VMoH (No. 8), fixed TiMoH cell; PBEsol; density of states N(E) averaged over approximately EF ± 0.2 eV 0.553 states/eV per atom; average Fermi velocity 3.949 10⁵ m/s
Al2O3 (R-3); GW (G₀W₀@PBE); theoretical bandgap energy 8.62 eV [experiment: Al2O3 (phase not stated): band gap = 9.0 eV (approximate)]
MoSeTe (No. 187), under biaxial strain of +1.5% in the (0001) plane; rev-vdW-DF2 (remark: doubtful: the gap is so narrow that the bands may be inverted); hole effective mass (harmonic mean over directions) 0.856 mₑ
CdSnPAs (No. 160); PET-OMat-S (machine-learned potential); lowest zone-center optical phonon frequency (negative if imaginary) 46.12 cm-1
IrSb3 (Im-3); r2SCAN; D_calc 9.127 g/cm³; mean distance to the closest neighbouring atom 2.635 angstrom; lattice parameter along the a axis 9.327 angstrom; mean distance between the iridium site and the 6 closest atoms 2.635 angstrom [experiment: density = 9.35 g/cm³ (skutterudite), a = 9.253 Å (skutterudite, 298 K)]
PdNi₃Ge₂Si₂ (No. 6); PBE; mean atomic volume 13.8 Å3/atom
AgCuGa (No. 107); PW91; density of states N(E) averaged over approximately EF ± 0.2 eV 0.240 states/eV per atom; average Fermi velocity 11.30 10⁵ m/s
Mg₂ZnO₃ (No. 164), +1% uniaxial deformation along [0001]; rigid-ion Morse (force field); lowest zone-center optical phonon frequency (negative if imaginary) 153.7 cm-1
HgZnS₂ (No. 156); PW91; CBM effective mass 0.07 mₑ
Pt₈In₂Sb (No. 123); PET-OMAD-S (machine-learned potential); mean atomic volume 16.8 Å3/atom
hexagonal close-packed nickel; EAM (force field); mean atomic volume 11.0 Å3/atom [experiment: Ni (Fm-3m): volume = 10.94 Å³/atom (293 K, diffraction)]
ZrTiO₄ (zirconium titanate) (No. 59); PBE; formation energy -3.10 eV per atom [experiment: ZrTiO4 (Pbcn): formation enthalpy = -2024.1 kJ/mol (298 K)]
WMoSi₄ (No. 12), +1.5% uniaxial deformation along [001]; PET-MAD-S 1.6 (machine-learned potential); energy difference ΔE with respect to the unstrained lattice 3.165 meV per atom; uniaxial stress (+ tensile, − compressive) 4.873 GPa
InGa₂Al₃N₆ (No. 8), P = 4 GPa; PBE (remark: doubtful); hole effective mass (harmonic mean over directions) 0.722 mₑ
PdPtSe₂S₂, 2D sheet, ε = +2.25% along the shortest lattice translation, zero transverse strain; PBEsol; lowest zone-center optical phonon frequency (negative if imaginary) 93.12 cm-1
YScAlN3 (P3m1), +1.5% biaxial strain in the (0001) plane; GW (G₀W₀@PBE); theoretical minimum direct band gap 2.373 eV
NaSbO3 (P4/mbm); r2SCAN; ΔE (vs. Pnma phase) 29.57 meV per atom
Ca2AsF (R-3m); PET-MAD-S 1.6 (machine-learned potential); formation energy -2.21 eV per atom
CdZnS2 (R3m); PBE+D4; theoretical bandgap energy 1.31 eV
Mg₃MnTe₄ (No. 115), (001) biaxial strain, ε∥ = +2.25%, ε⊥ = 0; PBE; largest atomic spin magnetic moment 4.216 Bohr magnetons; energy difference ΔE with respect to the unstrained lattice 7.509 meV per atom; mean in-plane normal stress in the tension-positive convention 1.544 GPa
PtAl₂ (platinum dialuminide) (No. 123); PBEsol; mean atomic volume 17.5 Å3/atom [experiment: PtAl2 (Fm-3m): volume = 17.20 Å³/atom (diffraction)]
Fe₂PtPdNi₄ (No. 38), -1.5% uniaxial deformation along [001]; EAM (force field); energy difference ΔE with respect to the unstrained lattice 0.636 meV per atom; uniaxial stress (+ tensile, − compressive) -1.106 GPa
InSb (indium monoantimonide), +2% uniaxial deformation along [110]; MACE-MPA-0 (machine-learned potential); energy difference ΔE with respect to the unstrained lattice 1.978 meV per atom; uniaxial stress (+ tensile, − compressive) 0.870 GPa
MgSnN2 (R3m), on the lattice of MgGeN2; AM05; lowest zone-center optical phonon frequency (negative if imaginary) 72.63 cm-1
SnO (tin(II) oxide), 2D sheet; MS2; valence band maximum below the vacuum level 5.76 eV
Ag₂Cu₂TeO₆ (No. 12); PBEsol+U; magnetization M 0.00 Bohr magnetons per atom
PbSnO3 (Cmcm), on the lattice of PbGeO3; MACE-MPA-0+D3(BJ) (machine-learned potential) (remark: without LO-TO splitting); ω_max(Γ) 744 cm-1
NbAl (No. 187); PBE (remark: without LO-TO splitting); ω_max(Γ) 332 cm-1
Cu₄GaNbO₈ (No. 119); HSEsol; magnetization M 0.29 Bohr magnetons per atom
Co3NiSi8 (Pm-3m), -1% uniaxial strain along [110]; GFN1-xTB (tight binding); energy difference ΔE with respect to the unstrained lattice 0.279 meV per atom; uniaxial stress (+ tensile, − compressive) -0.774 GPa
RhAgCd₄ (No. 139); PBEsol; D_calc 8.599 g/cm³; mean distance to the closest neighbouring atom 2.755 angstrom; lattice parameter along the a axis 6.611 angstrom; lattice parameter c 5.836 angstrom; mean distance between the silver site and the 10 closest atoms 2.788 angstrom
Mg₂AsI (No. 160); r2SCAN; CBM effective mass 0.20 mₑ